DFT results

CaNi$_2$B$_2$ (C2/c) by r2SCAN+rVV10 => calculated E$_g$ 0.00 eV
Ge$_3$Si$_6$C (Cm), +3% axial strain along [001] at fixed cross-section by r²SCAN (remark: without LO-TO splitting) => highest phonon wavenumber at q = 0 (without LO–TO splitting) 604 1/cm
MoCu$_3$ (Fm-3m) by HSE => minimum optical phonon frequency ω$_{min}$ at the Γ point (imaginary modes negative) 174.4 1/cm
B2 PdLi by TM => cell volume per atom 12.7 Å3/atom; vs lab value: volume = 13.31 Å³/atom (diffraction)
InAl$_3$N$_3$Sb (Pm) by PET-OMAD-S (machine-learned potential) (remark: without LO-TO splitting) => highest phonon wavenumber at q = 0 (without LO–TO splitting) 750 1/cm
Pr2Ag2ZnHgGa4 (C222) by PBEsol+SOC => magnetization M 0.43 μB per atom
Pt3AuAl8 (Pm-3m) by GGA-PBEsol => formation energy -0.78 eV/atom
PbSn$_4$SeTe$_4$ (I4/mmm) by PET-MAD-S 1.6 (machine-learned potential) (remark: without LO-TO splitting) => highest phonon wavenumber at q = 0 (without LO–TO splitting) 112 1/cm
VCrIr$_3$Fe$_3$ (P-6m2) by GGA-PBEsol (remark: doubtful) => formation energy -0.22 eV/atom
TiSiO$_4$ (I-4) by PBE0 => calculated E$_g$ 6.69 eV
RbKAu2C4 (I4/mmm) by PET-OMat-S+D3(BJ) (machine-learned potential) => formation energy 0.22 eV/atom
Mo$_2$Co (I4/mcm) by HSE => minimum optical phonon frequency ω$_{min}$ at the Γ point (imaginary modes negative) -35.93 1/cm
Ba2CrVSO5 (I4mm) by GGA-PBEsol (remark: not the ground state) => formation energy -2.25 eV/atom
MgCeSn (I4/mmm), +3% isotropic strain within the (100) plane by LDA+SOC => magnetization M 0.28 μB per atom
MgCd$_3$Te$_4$ (P3m1), under uniaxial strain of -1% in the [1-100] direction by GGA-PBEsol => cell volume per atom 33.9 Å3/atom
ScSnTe$_3$ (P-31m) by HSE06+D3(BJ) => formation energy -0.78 eV/atom
LuInN2 (I41/amd) by PET-OMAD-S+D3(BJ) (machine-learned potential) => cell volume per atom 12.4 Å3/atom
NaVCl$_6$ (R-3) by r²SCAN (remark: doubtful: two programs disagree under PBEsol) => lattice parameter along the a axis 10.35 angstrom
Ni$_2$AuGa (P4/mmm), -2.4% isotropic strain within the (001) plane by r2SCAN+rVV10 => cell volume per atom 12.6 Å3/atom
GaAlAsSb (Pmm2) by HSE => calculated E$_g$ 0.84 eV
HfTiSi$_4$C$_6$ (Cm) by PBEsol+DMFT => largest long-lived d-shell local moment in the paramagnetic state 0.000 μ_B, largest instantaneous d-shell moment m$_{inst}$ 1.427 μ_B
Ag$_2$InGaSe$_2$Te$_2$ (C2), +3% isotropic strain within the (001) plane by HSE (remark: without LO-TO splitting) => highest phonon wavenumber at q = 0 (without LO–TO splitting) 211 1/cm
Ta4GaC2As (P-6m2) by GGA-PBEsol => C33 326.0 GPa, C44 178.3 GPa, isotropic Poisson ratio (VRH) 0.261, aggregate compressional wave velocity V$_P$ 5.405 km/s, S-wave velocity of the polycrystalline material 3.074 km/s, θ$_D$ from elastic constants 422.4 K
GeSi5N8 (F-43m), -0.8% uniaxial strain along [111] by r2SCAN+D3(BJ)-ATM => cell volume per atom 8.4 Å3/atom
Al$_5$Sb$_3$Se$_3$ (Pmm2) by r²SCAN => cell volume per atom 28.4 Å3/atom
BaRuRhP$_2$ (I-4m2) by LAK => cell volume per atom 20.7 Å3/atom
Cd$_2$Zn$_5$Se$_7$ (R3m), using the Cd$_2$Zn$_5$S$_7$ cell parameters by r²SCAN => ⟨d$_{NN}$⟩ 2.367 angstrom, ⟨d⟩ from the Se site to its 4 NNs 2.399 angstrom
beta-cristobalite SiO$_2$ (I-42d), +1.5% isotropic strain within the (100) plane by GGA-PBEsol => E(ε) − E(0) 1.810 meV atom⁻¹, mean in-plane normal stress in the tension-positive convention 1.392 GPa
Ba2SrNBi (P4/mmm) by LDA => cell volume per atom 30.4 Å3/atom
Ir3Au (R-3m), -1% biaxial strain in the (0001) plane by r²SCAN => cell volume per atom 14.8 Å3/atom
CdHfN2 (I41/amd) by GGA-PBEsol => calculated E$_g$ 0.60 eV
ZrPt2O6 (P-31m) by r²SCAN => effective mass of electrons 0.79 m0